DFT results

We ran DFT-r2SCAN on Mg3 N4 Ti2 (P-3m1, trigonal) and found that its volume is 11.0 Å3/atom.
We ran DFT-r2SCAN on Ag1 Nb3 O14 Tl4 (R-3m, rhombohedral) and found that its volume is 13.2 Å3/atom.
We ran r2SCANh on Gd2 Mg1 O6 Zr1 (P2_1/c, monoclinic) and found that its volume is 12.4 Å3/atom.
We ran DFT-r2SCAN on Cs11 O13 Sb3 (P1, triclinic) and found that its volume is 29.4 Å3/atom.
We ran DFT-PBEsol on PdTl2 (I4/mcm) and found that its volume is 21.7 Å3/atom. Experiment gives it a volume of 21.58 Å³/atom (diffraction).
When Cr1 O6 Zn3 (P-42_1m, tetragonal) is calculated with r2SCAN+rVV10, the volume is 12.8 Å3/atom.
We ran r2SCAN+rVV10 on As11 I1 Mo1 Sb12 Te35 (Pm, monoclinic) and found that its volume is 31.5 Å3/atom.
We ran r2SCAN+rVV10 on BiO(HCO3) (C2/m, monoclinic) and found that its volume is 10.9 Å3/atom.
We ran DFT-PBEsol on B-Nb2O5 (C2/c, monoclinic) and found that its volume is 12.0 Å3/atom. Measurements on it find a volume of 11.91 Å³/atom (diffraction).
We ran DFT-r2SCAN on LuUO4 (P4/mmm) and found that its volume is 12.3 Å3/atom.
We ran DFT-r2SCAN on O12 V5 (Pmmn, orthorhombic) and found that its volume is 12.4 Å3/atom.
We ran DFT-r2SCAN on YCo4B4 (P42/nmc) and found that its volume is 9.6 Å3/atom.
We ran DFT-r2SCAN on B2 Ca1 Ni1 Ru1 (I-4m2, tetragonal) and found that its volume is 13.7 Å3/atom.
We ran DFT-r2SCAN on Zn3Rh2GeO8 (C2/m) and found that its volume is 10.7 Å3/atom.
When Cd3 Hg1 S4 (P-43m, cubic) is calculated with r2SCAN+rVV10, the volume is 25.2 Å3/atom.
When Ni3 Si4 Zr2 (Cmce, orthorhombic) is calculated with DFT-r2SCAN, the volume is 13.5 Å3/atom.